First-principles data

RbK2ReO4 (I-4) (+0.8% biaxial strain in the (001) plane) was studied in r²SCAN+rVV10, where its atomic volume equals 19 A^3/atom.
Within PET-MAD-S 1.6 (machine-learned potential), HfNbN2 (Pmm2) is found to have an atomic volume of 11 A^3/atom.
tetragonal Ge4S2SeTe (P4mm, No. 99) was studied in DFT-PBEsol, where its atomic volume equals 22 A^3/atom.
rhombohedral BaSr2Sc4O9 (R-3m, No. 166) was studied in SevenNet-0 (machine-learned potential), where its atomic volume equals 14 A^3/atom.
Within DFT-r2SCAN, KRbSe (F-43m) is found to have an atomic volume of 41 A^3/atom.
AgAuN4Te2 (P-1) (+1.5% uniaxial strain along [010]) was studied in rVV10, where its atomic volume equals 26 A^3/atom.
cubic As3BN4 (P-43m, No. 215) was studied in DFT-r2SCAN, where its atomic volume equals 12 A^3/atom.
Within DFT-PBEsol, tetragonal Al3As2Sb (I-4m2, No. 119) (pressurized to 6 GPa) is found to have an atomic volume of 23 A^3/atom.
Within PET-OMAD-S+D3(BJ) (machine-learned potential), rhombohedral CsRb2Au3Sb2 (R-3m, No. 166) is found to have an atomic volume of 30 A^3/atom.
cubic PdGa (Pm-3m, No. 221) was studied in WC, where its atomic volume equals 15 A^3/atom. Experiment gives PdGa (P213) a volume of 14.68 Å³/atom (295 K, diffraction).
Within rMS-RPBEl, tetragonal Ti2NbSi2 (P4/mbm, No. 127) is found to have an atomic volume of 15 A^3/atom.
rhombohedral La2Al2Te (R-3m, No. 166) was studied in DFT (LDA), where its atomic volume equals 27 A^3/atom.